First-principles data

RPBE predicts that neutral scandium on the cadmium site in InCdScO4 [R3m, #160] (49-atom simulation cell) has a calculated widest gap near the Fermi level of 1.670 eV and a calculated gap between filled and empty levels of 0.000 eV.
PET-MAD-S 1.6 (machine-learned potential) predicts that Sb substituting for S in 1T-TiS2 [P-3m1] (under +1.5% of biaxial strain in the (0001) plane, 1 in 18) (remark: doubtful: it includes the strain energy of another functional's geometry) has a substitution energy of 2.26 eV.
DFT (LDA) predicts that the (010) ordered Hf0.5Ti0.5N surface [Pmmn, #59] (4.4-Å-thick slab) (remark: doubtful: it includes the strain energy of another functional's geometry) has a surface energy of 2.00 J/m².
DFT-r2SCAN gives the (11-20) H-phase Ti2CS surface (4.7-Å-thick slab) a work function of 3.92 eV.
DFT-PBE gives the (11-20) surface of InAl2N3 [P3m1] (8.1 Å film) a calculated band gap of 1.04 eV.
As measured, Al2O3 (R-3c) has a volume of 8.50 Å³/atom (diffraction). DFT-PBEsol gives alpha-Al2O3 [R-3c] a volume of 8.6 Å³ per atom.
Experiment gives GaLi2 (Cmcm) a volume of 15.83 Å³/atom (diffraction). PET-OMAD-S (machine-learned potential) predicts that GaLi2 [Cmcm, #63] has a volume of 15.0 Å³ per atom.
vdW-DF gives ordered Cs0.5KRb0.5NO8Br [C222, #21] a formation energy of -0.46 eV per atom.
DFT-PBE predicts that the (110) Al2CuAg surface [P4mm, #99] (4.0-Å-thick slab) (remark: doubtful) has a density of states within about 0.2 eV of the Fermi level of 0.375 states/eV per atom.
AM05 gives a nitrogen atom occupying an oxygen lattice site (next to 1 Nb and 2 W) in NbWO4 [Cmmm, #65] (N doping level: 25%) a density of states within about 0.4 eV of the Fermi level of 0.486 states/eV per atom.
r²SCAN+rVV10 predicts that the (11-20) MgSiN2 surface [R-3m, #166] (8.5-Å-thick slab) (remark: doubtful: it includes the strain energy of another functional's geometry) has a surface energy of 2.51 J/m².
DFT-PBEsol gives the (110) GaInAlPSb2 surface [C222_1, #20] (11.5-Å-thick slab) a mean distance to the nearest neighbour of 2.559 Å, a distance between the film's outermost nuclei of 10.00 Å and a shortest distance between two atoms of 2.382 Å.
In experiments on In2O3 (Ia-3), the ionisation energy is 8.15 eV. HSE06@PBE predicts that the (0001) corundum-type In2O3 surface [R-3c, #167] (7.3-Å-thick slab) has an ionization potential of 7.63 eV.
DFT-PBEsol gives the (001) Cu2Ni surface [I4/mmm, #139] (15.8-Å-thick slab) (remark: doubtful) a density of states within about 0.2 eV of the Fermi level of 0.679 states/eV per atom.
DFT-PBE predicts that ordered Sc0.25Al0.5In0.25N [Cm, #8] has a density of 5.333 g/cm³, a mean distance to the nearest neighbour of 2.100 Å, a lattice constant a of 10.19 Å, a lattice constant b of 3.084 Å, a lattice constant c of 5.431 Å and a β of the conventional cell of 99.96 °.
DFT-r2SCAN predicts that an antimony atom occupying a tungsten lattice site in ordered W0.5Mo0.5N [P6_3/mmc, #194] (1 out of 8) has a density of states within about 0.4 eV of the Fermi level of 0.391 states/eV per atom.
DFT-PBE gives the (11-20) SnInPd surface [P3m1, #156] (3.4-Å-thick slab) a mean distance to the nearest neighbour of 2.648 Å, a distance between the film's outermost nuclei of 1.903 Å and a shortest distance between two atoms of 2.629 Å.
DFT-PBE predicts that CdLi5NaCl8 [Immm, #71] has a transverse speed of sound in a polycrystal of 2.375 km/s and an elastic Debye temperature of 290.2 K.
In the lab, GaP (zinc-blende, F-43m) shows a surface energy of 1.9 J/m² ((110) face). MACE-MPA-0 (machine-learned potential) predicts that the (11-20) wurtzite GaP surface [P6_3mc, #186] (7.8-Å-thick slab) has a surface energy of 0.66 J/m².
DFT-PBEsol predicts that the (10-11) GaInO3 surface [R-3, #148] (8.6-Å-thick slab) has an ionization potential of 6.49 eV.
DFT-PBEsol gives a neutral nitrogen vacancy defect (site 1 of 2) in β-Si3N4 (28-atom supercell, N-rich conditions) (remark: doubtful) a formation energy of 5.83 eV.
DFT (LDA) predicts that the (001) baddeleyite-type NbNO surface [P2_1/c, #14] (10.2-Å-thick slab) has an ionization potential of 7.18 eV.
DFT-r2SCAN gives the (110) zincblende AlP surface (3.9-Å-thick slab) an electron affinity of 3.62 eV.
WC predicts that the (010) surface of GeSiO4 [Pc] (14.3 Å film) (remark: doubtful: it includes the strain energy of another functional's geometry) has a surface energy of 1.48 J/m².
Measurements on Cr2FeS4 (Fd-3m) find an ordered moment of 4.2 μB (powder, for Fe, neutron diffraction). HSEsol predicts that Cr2FeS4 [Fd-3m, #227] has a largest spin moment on one atom of 3.220 μB.
PBE+D3(BJ) gives a freestanding sheet of NbSe2 [P6_3/mmc, #194] (2L) a cleavage energy of 0.59 J/m².
Experimentally, NiSi2 (Fm-3m) has a volume of 13.17 Å³/atom (diffraction). DFT-r2SCAN predicts that NiSi2 [Fm-3m] has a volume of 13.0 Å³ per atom.
PET-OMat-S+D3(BJ) (machine-learned potential) gives neutral sulfur on the tellurium site (site 2 of 2) in ordered GaTe0.5Se0.25S0.25 [P3m1, #156] (supercell size: 32 atoms, reference: pure elements) a formation energy of -0.90 eV.
When HgTe (F-43m) is measured, the electron affinity is 5.5 eV. DFT (LDA) gives the (110) surface of HgTe [F-43m] (4.7 Å film) an electron affinity of 3.43 eV.
DFT (LDA) gives the (100) surface of tetragonal ZrOS [P4/nmm] (19.9 Å film) an electron affinity of 5.10 eV.
DFT-r2SCAN gives LaGeSi [I-4m2] a density of states within about 0.2 eV of the Fermi level of 0.413 states/eV per atom.
DFT-PBEsol predicts that C substituting for N in LaN3O6 [R3m] (6.67% C) has a lattice constant a of 10.51 Å, a lattice constant c of 4.254 Å, a mean distance from the doped site to its 2 nearest neighbours of 1.162 Å and a change in volume per atom of 0.529 %.